Computed values

* CaF2-type NiSi2: PBEsol (remark: without LO-TO splitting) highest optical phonon frequency at Γ 331 1/cm
* ScGaN2 (P3m1): PBEsol mean atomic volume 12.8 Å3/atom
* rhombohedral ZnGeN2 (R-3m, no. 166), (0001) in-plane biaxial strain of -2.4%: mBJ CBM effective mass 0.37 mₑ
* hexagonal VTaCO (P-6m2, no. 187), same cell size and shape as VTaCN: RPBE mean density of states in a window of roughly ±0.2 eV centred on EF 0.630 states/eV per atom, average vF 3.237 10⁵ m/s, near-EF spin polarization 12.00 %, maximum site-projected spin moment 0.202 Bohr magnetons
* Zr3TiO8 (C222): PET-OMAD-S (machine-learned potential) mean atomic volume 13.4 Å3/atom
* hcp Lu, -2% axial strain in the [0001] direction: PET-OMAD-S (machine-learned potential) minimum optical phonon frequency ω_min at the Γ point (imaginary modes negative) 67.91 1/cm
* alpha-Ta2C, (0001) in-plane biaxial strain of -2.4%: r²SCAN (remark: doubtful) average vF 4.475 10⁵ m/s
* TaGa3 (I4/mmm): r²SCAN ΔEf -0.20 eV per atom
* ZnTe, +2% axial strain in the [111] direction: HSE06 calculated min. direct gap 2.150 eV [experiment: unstrained ZnTe (cubic, F-43m): band gap 2.26 eV (300 K)]
* Ga3AlAs4 (R3m): HSE06 calculated min. direct gap 1.598 eV [experiment: Ga0.75Al0.25As (alloy, F-43m): band gap 1.81 eV (film, 300 K, direct, reflectivity)]
* dolomite CaMgC2O6 (R-3, no. 148), P = 9 GPa: PBEsol (remark: doubtful) harmonic mean of the directional hole effective masses 3.861 mₑ
* 2H delafossite CuGaO2: WC CBM effective mass 0.45 mₑ
* α-Ti, (0001) in-plane biaxial strain of -3.6%: LDA calculated band-gap energy 0.00 eV [experiment: unstrained Ti (P63/mmc): band gap 0 eV (a metal, no gap)]
* hexagonal CdS (P63/mmc, no. 194): PBE energy relative to zinc blende 181.1 meV/atom
* trigonal RuCu2Al (P-3m1, no. 164): PET-MAD-S 1.6 (machine-learned potential) mean atomic volume 12.9 Å3/atom
* rutile SnO2 (P42/mnm, no. 136), initial structure: rutile: BLYP ΔEf -1.64 eV per atom [experiment: formation enthalpy -138.8 kcal/mol (rutile)]
* wurtzite LiI: PBE+SOC mean atomic volume 34.5 Å3/atom [experiment: LiI (Fm-3m): volume 27.00 Å³/atom (diffraction)]
* cubic CaSi2 (Fm-3m, no. 225): r²SCAN ΔEf 0.54 eV per atom [experiment: CaSi2 (C12, R-3m): formation enthalpy -151 kJ/mol, or -0.522 eV/atom (298 K)]
* hexagonal close-packed Y: LDA (remark: without LO-TO splitting) highest optical phonon frequency at Γ 151 1/cm
* cubic Ga4AsN3 (P-43m, no. 215): PBEsol arithmetic mean of the Voigt and Reuss shear moduli 72.55 GPa, aggregate Young's modulus Y (VRH) 184.8 GPa, largest normal-mode wavenumber at the simulation cell's Brillouin-zone center 518.1 1/cm, mixing energy relative to GaAs and GaN in the F-43m structure 290.8 meV/atom, isotropic Poisson ratio (VRH) 0.274, HV (empirical estimate) 10.96 GPa
* tetragonal Al2AsSb (P-4m2, no. 115), P = 1 GPa: PBEsol length of lattice vector a 4.168 Å, unit cell dimension c 5.895 Å, calculated density 4.065 g cm⁻³, average nearest-neighbour interatomic distance 2.521 Å, shortest bond length from Al to its first coordination sphere 2.488 Å, longest Al bond length in the first coordination shell 2.621 Å
* tetragonal TaRuRhAl (P4mm, no. 99): LDA (remark: doubtful: it includes the strain energy of another functional's geometry) ΔEf -0.67 eV per atom
* vacancy-ordered double perovskite Cs2SnBr6: PET-OMat-S (machine-learned potential) mean atomic volume 39.8 Å3/atom
* gamma-TiAl (P4/mmm): r²SCAN mean atomic volume 16.1 Å3/atom
* orthorhombic SrSi (Cmcm, no. 63), same cell size and shape as CaSi: PBE (remark: doubtful) average vF 3.435 10⁵ m/s
* B1 ZrN, biaxially strained by -3% in the (001) plane, cell otherwise fixed: CHGNet 0.3.0 (machine-learned potential) (remark: without LO-TO splitting) highest optical phonon frequency at Γ 314 1/cm
* HfSiC2 (P3m1): PBEsol mean atomic volume 13.0 Å3/atom
* rock-salt SrS (Fm-3m), +2.4% biaxial strain in the (001) plane: PBE0@PBE calculated band-gap energy 4.20 eV [experiment: unstrained SrS (Fm-3m): band gap 4.1 eV (298 K)]
* cubic MgCNi3 (Pm-3m, no. 221), P = 6 GPa: PBEsol calculated band-gap energy 0.00 eV [experiment: MgCNi3 (perovskite, Pm-3m) at ambient pressure: band gap 0 eV (a metal, no gap)]
* trigonal MoVC (P3m1, no. 156), same cell size and shape as TaVC: r²SCAN ρ0λ averaged over transport directions 9.697 10⁻¹⁶ Ω m², product of resistivity and electron mean free path in the ab plane 10.62 10⁻¹⁶ Ω m², ρλ figure of merit for c-axis transport 8.266 10⁻¹⁶ Ω m², isotropic Poisson ratio (VRH) 0.219, longitudinal sound velocity vl (polycrystalline) 7.070 km/s, polycrystalline shear wave velocity 4.242 km/s
* trigonal ZrSiC2 (P3m1, no. 156): r²SCAN calculated density 4.452 g cm⁻³, average nearest-neighbour interatomic distance 1.954 Å, length of lattice vector a 3.378 Å, unit cell dimension c 5.410 Å, Zr-site bond length averaged over the 4 nearest neighbours 2.142 Å
* tetragonal Zn2STe (P-4m2, no. 115): PBEsol bulk modulus B 62 GPa